Computed values

CdKSb [P63mc]; PBEsol; atomic volume 38.4 Å³/atom
As2In3P [P3m1]; SevenNet-l3i5 (machine-learned potential); atomic volume 28.6 Å³/atom
B8Ta3V3 [Cm], -3.6% biaxial strain in the (001) plane; PBEsol; atomic volume 8.9 Å³/atom
Cs2F3Rb [I4/mmm]; MACE-MPA-0 (machine-learned potential); atomic volume 26.7 Å³/atom
Au3Eu10Ru [P63/mmc]; PBE+U; atomic volume 33.2 Å³/atom
In2NP [P-4m2]; PET-MAD-S 1.6 (machine-learned potential); atomic volume 20.2 Å³/atom
zincblende gallium nitride [F-43m]; r²SCAN; atomic volume 11.4 Å³/atom; vs experiment: GaN (P63mc): volume 11.52 Å³/atom (diffraction)
NaMoSO [R3m]; PET-OMAD-S (machine-learned potential); atomic volume 13.3 Å³/atom
silver aluminum telluride (AgAlTe2) [R-3m]; PET-MAD-S 1.6 (machine-learned potential); atomic volume 24.9 Å³/atom; vs experiment: AgAlTe2 (I-42d): volume 29.31 Å³/atom (diffraction)
Sb2STe2 [R3m], +0.5% biaxial strain in the (0001) plane; LDA; atomic volume 28.2 Å³/atom
Co2FeNi [Pmm2]; PBEsol; atomic volume 10.5 Å³/atom
SiC [P63/mmc]; r2SCAN+D3(BJ); atomic volume 16.1 Å³/atom; vs experiment: SiC (R3m): volume 10.34 Å³/atom (diffraction)